DFT results

Task: estimate the PBEsol result for Ag₄Zn₂Si₂S₅O₃ [P1].
Answer: ΔE_f -0.86 eV atom⁻¹

Task: estimate the r²SCAN result for a two-dimensional crystal of As₄SeS₅ (remark: doubtful: it includes the strain energy of another functional's geometry).
Answer: ΔE_f -0.15 eV atom⁻¹

Task: estimate the r²SCAN result for wurtzite InSb (remark: doubtful: it includes the strain energy of another functional's geometry).
Answer: ΔE_f -0.23 eV atom⁻¹
In experiments on InSb (F-43m), the formation enthalpy is -30.5 kJ/mol, or -0.158 eV/atom.

Q: What does r²SCAN give for LaNiBN [P4/nmm]?
A: The ΔE_f is -1.04 eV atom⁻¹.

Q: What does PBE give for B2 ScRu [Pm-3m] (remark: doubtful: it includes the strain energy of another functional's geometry)?
A: The ΔE_f is -0.49 eV atom⁻¹.
As measured, it has a formation enthalpy of -89 kJ/mol, or -0.4612 eV/atom (powder, direct synthesis calorimetry).

Task: estimate the PET-MAD-S 1.6 (machine-learned potential) result for Ru₂PAs [Pmn2₁].
Answer: ΔE_f -0.45 eV atom⁻¹

Task: estimate the SCAN result for TaAl [P4/mmm] (remark: doubtful: it includes the strain energy of another functional's geometry).
Answer: ΔE_f -0.29 eV atom⁻¹
As measured, TaAl (phase not stated) has a formation enthalpy of -19.2 kcal/mol (298 K).

Q: What does SevenNet-l3i5 (machine-learned potential) give for Al2TaNbO8 [Cm]?
A: The ΔE_f is -2.62 eV atom⁻¹.